Crystal	Symmetry	Case	Theory	Remark	Result	measured
Li2WO4	Fd-3m	V substituting for W, 1 in 4	DFT-PBEsol	-	cell spin magnetic moment 0.999 μ_B; highest spin magnetic moment among all atomic sites 0.179 μ_B	-
SnGaCo$_3$S$_2$	R-3m	Zn$_\text{Ga}$ center, substitution level 1/4	DFT-PBEsol	-	a 5.188 Å; c-axis length 12.82 Å; ⟨d$_{NN}$⟩ (dopant site, 6-fold coordination) 2.680 Å; per-atom volume change ΔV/V$_0$ 0.050 %	-
WZ AlAs	-	-	DFT-PBE	-	atomic volume 24 Å3/atom	AlAs (F-43m): volume 22.67 Å³/atom (diffraction)
Cd$_5$SSe$_4$	R3m	-	RPBE	doubtful: it includes the strain energy of another functional's geometry	formation energy from the elements -0.6 eV atom⁻¹	-